First-principles data

compound  method  result  experiment
L21 AlNi2Hf  DFT-PBEsol  D_calc 9.851 g/cm³; mean nearest-neighbor separation 2.605 Å; lattice parameter along the a axis 6.016 Å; mean bond length between the Al site and its 8 nearest neighbours 2.605 Å  a = 6.08 Å
hexagonal titanium diboride  DFT-r2SCAN  volume 8.5 Å³/atom  volume = 8.55 Å³/atom (diffraction)